DFT-HSE06 gives Hf₂ZrGeO₈ (C2/m) a calculated lowest direct bandgap of 4.058 eV and a hole conductivity effective mass (directional harmonic mean) of 1.937 m₀. Experimentally, GaN (F-43m) has a band gap of 3.3 eV (zincblende, 0 K, direct). DFT-r2SCAN gives zinc-blende GaN (F-43m) a calculated lowest direct bandgap of 2.123 eV. HSE06+D3 gives LaH2Br (R-3m) a calculated lowest direct bandgap of 3.549 eV. As measured, ZrTiO4 (alloy, Pbcn) has a band gap of 3.65 eV (diffuse reflectance at room temperature). HSEsol gives ZrTiO₄ (Pmmm) a calculated lowest direct bandgap of 3.324 eV. DFT-HSE06 predicts that Sr₄NbSb₃O₁₄ (Cm) has a calculated lowest direct bandgap of 2.326 eV. PBEsol+SOC predicts that La₂Si₂O₇ (C2/m) (at the lattice parameters of Gd₂Si₂O₇) has a calculated lowest direct bandgap of 4.878 eV. DFT-PBEsol predicts that Hg₃Zn₅S₇Se (P3m1) has a calculated lowest direct bandgap of 0.272 eV. LDA (VWN) predicts that SiCl₄ (I4̄3m) (at p = 2 GPa) has a calculated lowest direct bandgap of 5.592 eV. DD-RSH-CAM predicts that CS₂ (P4₂/mnm) ((001) plane strained biaxially by +2.25%) has a calculated lowest direct bandgap of 6.051 eV. DFT-HSE06 gives Pd₂Se₃ (Cmcm) a calculated lowest direct bandgap of 0.967 eV and a median of the energy distribution of optical transitions of 3.295 eV. DFT-r2SCAN predicts that In3GaAl6As6Sb4 (C2) (+1% uniaxial strain along [100]) has a calculated lowest direct bandgap of 1.064 eV. M06-HF gives wolframite-type ScTaO₄ (ε_[010] = +1.2%, uniaxial) a calculated lowest direct bandgap of 12.79 eV. DFT-PBEsol predicts that InAlZnO₄ (R3m) (at the lattice parameters of InGaZnO₄) has a calculated lowest direct bandgap of 1.647 eV. DFT-r2SCAN predicts that V₂Mn₃CoGe₂ (R3m) (at the lattice parameters of V₂Mn₃CoSn₂) (remark: doubtful: the gap is so narrow that the bands may be crossed or inverted) has a calculated lowest direct bandgap of 0.341 eV. DFT (LDA) gives C₂₂H₁₇N (C2) (at p = 2 GPa) a calculated lowest direct bandgap of 2.793 eV. TASK predicts that S (Cmme) has a calculated lowest direct bandgap of 1.886 eV. DD-RSH-CAM predicts that C26H18N4Ni (Cmc21) (at 6 GPa) has a calculated lowest direct bandgap of 2.296 eV. HSE06@PBE predicts that Sn3GeO8 (Pmmm) has a calculated lowest direct bandgap of 2.610 eV. HLE17 gives Bi₂O₂Se (I4/mmm) (ε_[100] = -0.8%, uniaxial) a calculated lowest direct bandgap of 1.687 eV. DFT-r2SCAN predicts that Zn₃Pb₅S₈ (Pm) has a calculated lowest direct bandgap of 1.833 eV. DSH gives C₆H₆N₂O₂Te (P1̄) (at p = 1 GPa) a calculated lowest direct bandgap of 3.987 eV. M05-2X predicts that GaBiV₂O₈ (P1̄) (at the lattice parameters of InGaV₂O₈) has a calculated lowest direct bandgap of 5.320 eV. PBE0 predicts that Cd₆TeS₅ (P31m) has a calculated lowest direct bandgap of 2.578 eV. DFT-HSE06 predicts that W₂Mo₂STe₇ (P3m1) has a calculated lowest direct bandgap of 0.663 eV. rVV10 gives LuOBr (Pmmn) (at the lattice parameters of ScOBr) a calculated lowest direct bandgap of 3.946 eV. DFT-HSE06 gives KYbO₂ (R3̄m) (remark: 4f levels left out) a calculated lowest direct bandgap of 5.670 eV and a hole conductivity effective mass (directional harmonic mean) of 0.953 m₀. In the lab, MgSe (zinc blende, F-43m) shows a band gap of 4.05 eV (300 K). DFT-HSE06 gives MgSe (P6₃/mmc) a calculated lowest direct bandgap of 2.899 eV. DFT-PBEsol predicts that K6OSe2 (P-3m1) (+4.5% shear strain between [1-100] and [0001]) has a calculated lowest direct bandgap of 1.660 eV. HSE06+D3 predicts that CdI2-type SiS₂ (shear strain of +4.5% between the [0001] and [112̄0] directions) has a calculated lowest direct bandgap of 2.867 eV, a hole conductivity effective mass (directional harmonic mean) of 0.482 m₀, a total energy per atom referenced to zero strain of 0.687 meV atom⁻¹ and a shearing stress of 0.277 GPa. B3PW91 gives CH₄N₂Se (Pmc2₁) (at the lattice parameters of CH₄N₂S) (remark: doubtful: a control may not isolate what it is meant to, or may not be quite as described) a calculated lowest direct bandgap of 4.390 eV. PBEsol+SOC predicts that K2ZrF6 (P-62m) (on the lattice of K2UF6) has a calculated lowest direct bandgap of 6.447 eV. HSE12 gives MgLiP (P4/nmm) a calculated lowest direct bandgap of 1.989 eV, a G_VRH of 50.40 GPa, a Young's modulus E in the Hill approximation of 119.4 GPa, an elastic constant C11 of 158.1 GPa, an elastic constant C12 of 7.29 GPa and an elastic constant C13 of 28.87 GPa.